Calculated properties

Q: What does DFT (PBEsol) give for CoPt<sub>3</sub> (space group Pm-3m) (-1% [001] uniaxial strain)?
A: The magnetic moment is 0.71 μB/atom.
As measured, unstrained Co0.25Pt0.75 (Pm-3m) has a saturation moment per atom of 0.61 μB.

Q: What does r2SCAN meta-GGA give for VFeCo<sub>6</sub> (space group P-6m2) (remark: doubtful)?
A: The magnetic moment is 1.25 μB/atom.

Q: What does r2SCAN meta-GGA give for FePdSb (space group P4/nmm) (spins 90° spiral)?
A: The magnetic moment is 0.00 μB/atom.

Task: estimate the HISS result for W<sub>2</sub>CoPt<sub>9</sub> (space group P4/mmm).
Answer: magnetic moment 0.05 μB/atom

Task: estimate the HSE06 hybrid DFT result for MnNiSn (space group Cmcm).
Answer: magnetic moment 1.44 μB/atom

Q: What does DFT (PBEsol) give for Nb4Ti4Ru4Al3Ga (space group P-43m)?
A: The magnetic moment is 0.38 μB/atom.

Q: What does DFT-LDA give for Ni8AgAu3 (space group P-6m2)?
A: The magnetic moment is 0.27 μB/atom.

Q: What does DFT-LDA give for CoIr<sub>2</sub>In<sub>3</sub> (space group P-3m1)?
A: The magnetic moment is 0.11 μB/atom.

Q: What does HSE06 hybrid DFT give for MnAl<sub>2</sub>TiO<sub>6</sub> (space group R3) (biaxially strained by -1% in the (0001) plane) (remark: not the ground state)?
A: The magnetic moment is 0.50 μB/atom.

Task: estimate the DD-r2SCANH result for Sr3HfTiMnO9 (space group P3m1).
Answer: magnetic moment 0.20 μB/atom

Task: estimate the AM05 result for Fe<sub>3</sub>PtCo<sub>4</sub> (space group P4/mmm).
Answer: magnetic moment 1.91 μB/atom

Q: What does r2SCAN meta-GGA give for Zr6FeNi (space group I4/mmm)?
A: The magnetic moment is 0.17 μB/atom.

Task: estimate the N12 result for manganese(II) oxide (space group Cm) (pressure: 4 GPa).
Answer: magnetic moment 0.00 μB/atom

Q: What does r2SCAN meta-GGA give for MnPd4 (space group P-1) (+0.5% uniaxial strain along [010])?
A: The magnetic moment is 0.00 μB/atom.

Q: What does WC give for Fe<sub>2</sub>Co (space group P-3m1) (biaxially strained by -2.4% in the (0001) plane)?
A: The magnetic moment is 2.19 μB/atom.

Task: estimate the WC result for Fe<sub>2</sub>Mo (space group P6<sub>3</sub>/mmc) (biaxially strained by +1.5% in the (11-20) plane) (remark: doubtful).
Answer: magnetic moment 0.40 μB/atom

Task: estimate the DFT (PBEsol) result for MgLa2Co2 (space group Cmmm) (+1.2% uniaxial strain along [001]).
Answer: magnetic moment 0.29 μB/atom

Q: What does DFT (PBEsol) give for SrCa<sub>2</sub>Ni<sub>9</sub> (space group R-3m)?
A: The magnetic moment is 0.20 μB/atom.

Q: What does optPBE-vdW give for MnFe<sub>3</sub>Co<sub>2</sub>Ni<sub>2</sub> (space group Amm2) (pressure: 20 GPa)?
A: The magnetic moment is 1.02 μB/atom.

Q: What does RS-DDH give for MnC18N5H16O4 (space group P-1) (+1.5% uniaxial strain along [001])?
A: The magnetic moment is 0.09 μB/atom.

Task: estimate the HSE06 hybrid DFT result for V<sub>2</sub>CrRh<sub>9</sub> (space group P4/mmm).
Answer: magnetic moment 0.27 μB/atom

Task: estimate the mBEEF result for Ba2RuPbS6 (space group P4/mmm) (at 4 GPa).
Answer: magnetic moment 0.31 μB/atom

Task: estimate the HSE06 hybrid DFT result for FeBiO<sub>4</sub> (space group I4<sub>1</sub>/a).
Answer: magnetic moment 0.83 μB/atom

Q: What does vdW-DF-cx give for Rb<sub>2</sub>MgMnF<sub>6</sub> (space group Fm-3m) (spin-polarized, FM)?
A: The magnetic moment is 0.50 μB/atom.

Task: estimate the PBEsol+SOC result for VRhCoNi (space group Pmmm) (on the lattice of VRhCoPt) (remark: doubtful).
Answer: magnetic moment 0.20 μB/atom

Task: estimate the DFT (PBEsol) result for Fe<sub>7</sub>Sn (space group I4/mmm).
Answer: magnetic moment 1.97 μB/atom

Task: estimate the DFT-LDA result for L12 PtCo<sub>3</sub>.
Answer: magnetic moment 1.27 μB/atom

Q: What does DFT (PBEsol) give for LaCoNb<sub>2</sub>O<sub>7</sub>Br (space group P4/mmm) (biaxially strained by -0.75% in the (001) plane)?
A: The magnetic moment is 0.25 μB/atom.

Task: estimate the HSE06 hybrid DFT result for Ni<sub>3</sub>Ag<sub>2</sub>Cu<sub>2</sub> (space group C2/m) (remark: doubtful: it relaxed to a cell whose proportions differ from the given one's by over 8%).
Answer: magnetic moment 0.40 μB/atom

Q: What does HSE06 hybrid DFT give for Co<sub>2</sub>Te (space group Cmcm)?
A: The magnetic moment is 1.11 μB/atom.

Q: What does r2SCAN meta-GGA give for UNi<sub>2</sub>P<sub>2</sub> (space group I4/mmm) (+1.5% [110] uniaxial strain)?
A: The magnetic moment is 0.49 μB/atom.

Q: What does r2SCAN+rVV10 give for FeV<sub>2</sub>TeS<sub>5</sub> (space group Cm) (remark: doubtful)?
A: The magnetic moment is 0.22 μB/atom.